First-principles data

AuCuGa$_{2}$O$_{4}$ in P-6m2 | r2SCAN | harmonic mean of the directional hole effective masses 0.469 m_0
AlIn$_{3}$S$_{4}$Se$_{2}$ in Cm | TASK (remark: doubtful) | harmonic mean of the directional hole effective masses 1.191 m_0
CdMg$_{2}$Se$_{2}$Te in P2$_{1}$ | r2SCAN | harmonic mean of the directional hole effective masses 0.497 m_0 | ω$_{max}$(Γ) of the simulation cell 285.2 1/cm | E$_{mix}$ (ref. Mg$_{2}$CdTe$_{3}$ and Mg$_{2}$CdSe$_{3}$, both Cmc21) 12.79 meV atom⁻¹
Cs$_{3}$RbS$_{2}$ in P-4m2 | r2SCAN | harmonic mean of the directional hole effective masses 2.231 m_0
CaMgRb$_{2}$Sb$_{2}$ in P-4m2 | LDA (remark: doubtful) | harmonic mean of the directional hole effective masses 0.800 m_0
Cl$_{4}$Cs$_{2}$InTl in P2/m | r2SCAN (remark: doubtful) | harmonic mean of the directional hole effective masses 1.663 m_0
CdNb$_{2}$O$_{6}$ in C2/m | AM05+U | harmonic mean of the directional hole effective masses 1.211 m_0
Mg2CdZn2Te5 in I-4m2 | PBEsol | harmonic mean of the directional hole effective masses 0.280 m_0 | Voigt–Reuss–Hill shear modulus 15.73 GPa | Young's modulus (Voigt–Reuss–Hill average) 41.98 GPa | C$_{11}$ 68.09 GPa | C$_{12}$ 22.36 GPa
CsBaCO3F in P-6m2 | SCAN+rVV10 (remark: doubtful) | harmonic mean of the directional hole effective masses 5.040 m_0
MgCd3SeS3 in Amm2 | r2SCAN | harmonic mean of the directional hole effective masses 0.398 m_0 | ω$_{max}$(Γ) of the simulation cell 309.2 1/cm
GaHg$_{2}$NaTe$_{4}$ in I-42m | HLE17 | harmonic mean of the directional hole effective masses 0.239 m_0
LiRhSe$_{2}$ in R-3m | MS0 | harmonic mean of the directional hole effective masses 1.883 m_0 | 50th-percentile optical transition energy 3.041 eV
KLaSe$_{2}$ in P-3m1 | LMBJ | harmonic mean of the directional hole effective masses 0.965 m_0
GaI$_{4}$LiNa$_{2}$ in I4/mmm | r2SCAN | harmonic mean of the directional hole effective masses 0.306 m_0 | ω$_{max}$(Γ) of the simulation cell 188.9 1/cm
Bi$_{2}$O$_{2}$Se in Immm | r2SCAN+D4 | harmonic mean of the directional hole effective masses 0.733 m_0 [experiment: Bi2O2Se (I4/mmm): hole mass = 0.3 m_e (single crystal, transverse, ARPES)]
Al4InP3Se3 in Pmm2 | PBEsol | harmonic mean of the directional hole effective masses 0.803 m_0 | Voigt–Reuss–Hill shear modulus 26.36 GPa | Young's modulus (Voigt–Reuss–Hill average) 67.48 GPa | Poisson's ratio (Voigt–Reuss–Hill average) 0.280 | isotropic aggregate V$_{P}$ 4.908 km/s
YInNb2O8 in P2 | PBEsol | harmonic mean of the directional hole effective masses 1.771 m_0 | ω$_{max}$(Γ) of the simulation cell 795.0 1/cm
Br$_{5}$ClKV in Imm2 | LDA | harmonic mean of the directional hole effective masses 1.043 m_0 | ω$_{max}$(Γ) of the simulation cell 347.2 1/cm
H$_{2}$Na$_{2}$SSe in Pm | r2SCAN (remark: doubtful) | harmonic mean of the directional hole effective masses 0.793 m_0
Mg4Ta2O9 in P63/m | r2SCAN+D3(BJ)-ATM (remark: doubtful) | harmonic mean of the directional hole effective masses 2.333 m_0
ClLiORb$_{2}$ in P4/mmm | MS0 | harmonic mean of the directional hole effective masses 1.725 m_0
Zn5Se3Te2 in Imm2 | r2SCAN | harmonic mean of the directional hole effective masses 0.266 m_0
InS$_{3}$ in P1 | LDA | harmonic mean of the directional hole effective masses 1.101 m_0 | ω$_{max}$(Γ) of the simulation cell 440.8 1/cm
Cd2AsP3 in C2 | PBEsol (remark: doubtful) | harmonic mean of the directional hole effective masses 0.657 m_0
Mg$_{2}$SeTe in R-3m | PBEsol | harmonic mean of the directional hole effective masses 0.298 m_0 | Voigt–Reuss–Hill shear modulus 37.67 GPa | Young's modulus (Voigt–Reuss–Hill average) 92.53 GPa | C$_{11}$ 106.1 GPa | C$_{12}$ 31.35 GPa
Al$_{2}$As$_{3}$Ga in R3 | LMBJ | harmonic mean of the directional hole effective masses 0.306 m_0
Cd$_{2}$Pb$_{3}$S$_{3}$Se$_{2}$ in Imm2 | PBEsol | harmonic mean of the directional hole effective masses 1.646 m_0
Br$_{4}$F$_{4}$PbSn$_{3}$ in Cm | SOGGA (remark: doubtful) | harmonic mean of the directional hole effective masses 0.473 m_0
Ge$_{3}$Se$_{4}$Sn in Pm | TASK | harmonic mean of the directional hole effective masses 0.402 m_0
AuBeCuSe$_{4}$Si in I-4 | PBEsol (remark: doubtful: the gap is so narrow that the bands may be inverted) | harmonic mean of the directional hole effective masses 0.113 m_0
As$_{2}$GaIn$_{5}$P$_{4}$ in C2 | GAM | harmonic mean of the directional hole effective masses 0.110 m_0
Rb$_{2}$S$_{3}$ScSeY in Pm | PBEsol | harmonic mean of the directional hole effective masses 0.476 m_0 | Voigt–Reuss–Hill shear modulus 28.81 GPa | Young's modulus (Voigt–Reuss–Hill average) 71.65 GPa | ω$_{max}$(Γ) of the simulation cell 286.2 1/cm | E$_{mix}$ (ref. Rb$_{2}$YScSe$_{4}$ and Rb$_{2}$YScS$_{4}$, both P2/m) 1.386 meV atom⁻¹ | Poisson's ratio (Voigt–Reuss–Hill average) 0.244